Calculated properties

With GGA-PBEsol, we obtain for BaRhIrSi2 (space group I-4m2) a bulk modulus K of 80 GPa.

Calculations on InSiS3 (space group P-31m) (+1% biaxial strain in the (0001) plane) with PET-MAD-S 1.6+D3(BJ) (machine-learned potential) yield a strain-induced change in total energy of 2.053 meV atom⁻¹ and an average in-plane stress (tensile positive) of 1.500 GPa.

With r²SCAN, we obtain for orthorhombic RuCu (space group Pmma, orthorhombic) (remark: doubtful) an electronic DOS in a window of about ±0.2 eV centered on the Fermi energy of 0.897 states/eV per atom and an average electron speed at the Fermi level of 3.135 10⁵ m/s.

Calculations on AgPt (space group P4/nmm) (2 + 2 superlattice) with HSE yield an electronic DOS in a window of about ±0.4 eV centered on the Fermi energy of 0.512 states/eV per atom.

With LDA, we obtain for orthorhombic BaCd2O3 (space group Immm, orthorhombic) a Debye temperature from elastic constants of 305.0 K.

With GGA-PBEsol, we obtain for cubic V7Rh (space group Im-3m, cubic) a bulk modulus K of 218 GPa.

Calculations on Sc2HfN2 (space group Immm) with r²SCAN yield a cell volume per atom of 13.9 A^3/atom.

With r2SCAN0, we obtain for orthorhombic Au2ZnSiS4 (space group Pmn21, orthorhombic) ((001) biaxial strain, ε = -3.6%) a theoretical E_gap of 3.30 eV.

With r2SCAN+SOC, we obtain for rhombohedral HgInPTe (space group R3m, rhombohedral) a theoretical E_gap of 0.00 eV.

With HSE, we obtain for trigonal ZrVNbN3 (space group P3m1, trigonal) (keeping the ZrTiNbN3 lattice) an electronic DOS in a window of about ±0.2 eV centered on the Fermi energy of 0.438 states/eV per atom.

With r2SCAN+rVV10, we obtain for CaO (space group P63mc) (remark: without LO-TO splitting) a top zone-centre optical mode of 484 cm^-1. As measured, CaO (Fm-3m) has a highest zone-centre phonon of 295 cm⁻¹ (infrared dielectric response).

With GGA-PBEsol, we obtain for tetragonal RuAgZn2 (space group P4/mmm, tetragonal) (remark: without LO-TO splitting) a top zone-centre optical mode of 238 cm^-1.

With MACE-MPA-0+D3(BJ) (machine-learned potential), we obtain for orthorhombic Sc2OS2 (space group Cmc21, orthorhombic) an arithmetic mean of the Voigt and Reuss shear moduli of 49.69 GPa, a Young's modulus (Voigt–Reuss–Hill average) of 129.5 GPa, a VRH Poisson's ratio of 0.303, a longitudinal wave velocity of the polycrystalline aggregate of 7.055 km/s, a transverse elastic wave velocity in the polycrystal of 3.752 km/s and a Debye temperature from elastic constants of 495.4 K.

Calculations on SrErIr4 (space group F-43m) with PET-OMat-S (machine-learned potential) yield a cell volume per atom of 18.6 A^3/atom.

With PET-OMat-S+D3(BJ) (machine-learned potential), we obtain for rhombohedral Cd3ZnSe4 (space group R3m, rhombohedral) (4 GPa) (remark: without LO-TO splitting) a top zone-centre optical mode of 242 cm^-1.

With HSE, we obtain for hexagonal Mg2IrAl3 (space group P63/mmc, hexagonal) an electronic DOS in a window of about ±0.4 eV centered on the Fermi energy of 0.324 states/eV per atom.

Calculations on rhombohedral BTO with LDA (remark: without LO-TO splitting) yield a top zone-centre optical mode of 512 cm^-1. Measurements on BaTiO3 (R3m) find a highest zone-centre phonon of 522 cm⁻¹ (single crystal, Raman scattering).

Calculations on hexagonal Nb2Si (space group P63/mmc, hexagonal) with LDA yield an electronic DOS in a window of about ±0.2 eV centered on the Fermi energy of 0.828 states/eV per atom.

Calculations on Cu2CdSnS2Se2 (space group Fmm2) with PET-OMat-S (machine-learned potential) yield a bulk modulus K of 57 GPa.

With GGA-PBEsol, we obtain for rhombohedral Ga3Al2P3N2 (space group R3m, rhombohedral) a single-crystal elastic constant C44 of 46.83 GPa, a VRH Poisson's ratio of 0.284, a Vickers hardness HV from an empirical formula of 8.049 GPa, a longitudinal wave velocity of the polycrystalline aggregate of 6.732 km/s, a transverse elastic wave velocity in the polycrystal of 3.696 km/s and a Debye temperature from elastic constants of 483.4 K.

Calculations on tetragonal YHfGa6 (space group P4/mmm, tetragonal) with r²SCAN yield a density of 7.965 g/cm3, a mean nearest-neighbor separation of 2.897 angstrom, a lattice parameter a of 4.151 angstrom, a c lattice constant of 8.298 angstrom and a ⟨d⟩ from the Y site to its 12 NNs of 2.969 angstrom.

With LDA, we obtain for hexagonal Ti5Nb (space group P6/mmm, hexagonal) an E_f of 0.04 eV per atom.

With HSE, we obtain for orthorhombic GaAlBSb3 (space group Imm2, orthorhombic) a softest optical mode frequency at q = 0 (negative if unstable) of 59.75 cm^-1.

Calculations on TaVWRu (space group P4mm) with r²SCAN (remark: without LO-TO splitting) yield a top zone-centre optical mode of 308 cm^-1.